First-principles data

* AlBP2 [P3m1, #156]: PET-OMAD-S (machine-learned potential) cell volume per atom 15.7 Å3/atom
* calcium bromide chloride [P2/m, #10], 1 + 1 superlattice: DFT-PBEsol cell volume per atom 30.1 Å3/atom
* half-Heusler CuMgSb: DFT-PBEsol cell volume per atom 19.5 Å3/atom; vs measured: volume = 19.55 Å³/atom (diffraction)
* ScEr [P-6m2, #187]: DFT-PBEsol cell volume per atom 26.3 Å3/atom
* PtInNb6 [Pm-3, #200], 1 + 1 superlattice: SevenNet-l3i5 (machine-learned potential) cell volume per atom 18.2 Å3/atom
* SrSe2 [I4/mmm, #139]: DFT-r2SCAN cell volume per atom 30.8 Å3/atom
* BST50 [Fm-3m, #225], 1 + 1 superlattice: DFT-PBE cell volume per atom 12.7 Å3/atom
* NiPtCoFe [R3m, #160]: DFT-PBE cell volume per atom 12.7 Å3/atom